Crystal, Symmetry, Functional, Remark, Result, measured
h-yttrium manganate, P63cm, PBE+U, -, a 6.223 Å; c-axis lattice parameter 11.519 Å, "a = 6.141, c = 11.4 Å (hexagonal)"
monoclinic Sr2CaWO6, -, r2SCAN, -, a 5.760 Å; lattice parameter b 5.874 Å; c-axis lattice parameter 10.027 Å; unit cell parameter beta 125.24 °, "a = 5.77, b = 5.854 Å (powder X-ray diffraction, on the paper's own axes)"
Heusler Ni2HfAl, Fm-3m, LAK, -, a 6.121 Å, a = 6.08 Å
lanthanum dititanate, P21, HSE06+D3, -, a 7.711 Å; lattice parameter b 5.489 Å; c-axis lattice parameter 12.901 Å; unit cell parameter beta 98.62 °, "a = 7.81, b = 5.55, c = 13.02 Å (X-ray diffraction, on the paper's own axes)"
dimercury difluoride, I4/mmm, PBE, -, a 3.896 Å; c-axis lattice parameter 10.899 Å, "a = 3.673, c = 10.884 Å"
hafnium indium carbide MAX phase, P63/mmc, optB88-vdW, -, a 3.324 Å; c-axis lattice parameter 14.793 Å, "a = 3.304 Å (powder, X-ray diffraction)"
AlB2-type NbB2, P6/mmm, revPBE+D3, -, a 3.068 Å; c-axis lattice parameter 3.271 Å, "a = 3.089, c = 3.303 Å (AlB2 type (C32), ideal composition, X-ray diffraction)"
chromic fluoride, R-3c, r2SCAN+D3, D3 may have made this false, a 4.929 Å; c-axis lattice parameter 13.289 Å, "a = 4.98, c = 13.22 Å (trigonal)"
chromium gallium carbide, P63/mmc, HSEsol, -, a 2.945 Å; c-axis lattice parameter 12.547 Å, "a = 2.884, c = 12.605 Å (powder XRD)"
monoclinic Ga2S3, Cc, optB86b-vdW, -, a 11.152 Å; lattice parameter b 6.416 Å; c-axis lattice parameter 7.064 Å; unit cell parameter beta 121.03 °, "a = 11.117 Å (monoclinic ordered metal-deficient zinc blende, Cc setting, powder XRD, on the paper's own axes)"
K3B6O10Br, R3m, SCAN, -, a 10.086 Å; c-axis lattice parameter 8.840 Å, "a = 10.115, c = 8.859 Å (293 K, diffraction)"
sulvanite Cu3NbS4, P-43m, B3LYP, -, a 5.683 Å, a = 5.501 Å (powder XRD)